Q: What does DFT (r2SCAN) give for trigonal Te in P3121, trigonal (under biaxial strain of -2% in the (0001) plane)?
A: The me* is 0.08 m0.
Experiment gives unstrained Te (P3121) an electron mass of 0.08 m_e (density-of-states).

Q: What does DFT (PBE) give for Na2CoSnO4 in C2/m (-1% biaxial strain in the (001) plane) (remark: doubtful)?
A: The hole effective mass (harmonic mean over directions) is 4.842 m0.

Task: estimate the DFT (PBEsol) result for PbGe in P63mc, hexagonal.
Answer: D(E) averaged from about 0.2 eV below to about 0.2 eV above EF 0.176 states/eV per atom and mean magnitude of the group velocity on the Fermi surface 4.906 10⁵ m/s

Task: estimate the DFT (r2SCAN) result for NiPtGeSi in P21/m, monoclinic (+3% uniaxial deformation along [010]).
Answer: calculated band-gap energy 0.0 eV

Task: estimate the PBE+D3 result for Al3GaN4 in Cm, monoclinic (under biaxial strain of +0.5% in the (001) plane).
Answer: calculated band-gap energy 3.5 eV
In the lab, Al0.75Ga0.25N (alloy, wurtzite, P63mc) shows a band gap of 5.25 eV (film, 300 K, deep-UV photoluminescence).

Q: What does DFT-LDA give for Al2SeS in P-3m1, trigonal?
A: The E_f is -0.8 eV/atom.

Q: What does DFT (PBE) give for Ti2LaKO6 in Pmm2, orthorhombic (remark: without LO-TO splitting)?
A: The top zone-centre optical mode is 708 cm-1.

Q: What does DFT (PBEsol) give for BiRuO3 in R3c (+3% biaxial strain in the (0001) plane)?
A: The a is 5.906 Å, the lattice constant c is 12.05 Å, the volumetric mass density is 9.798 g/cm^3, the mean NN distance is 2.132 Å, the shortest center-to-vertex distance in the Ru coordination polyhedron is 2.062 Å and the longest Ru–neighbour distance in the first coordination sphere is 2.086 Å.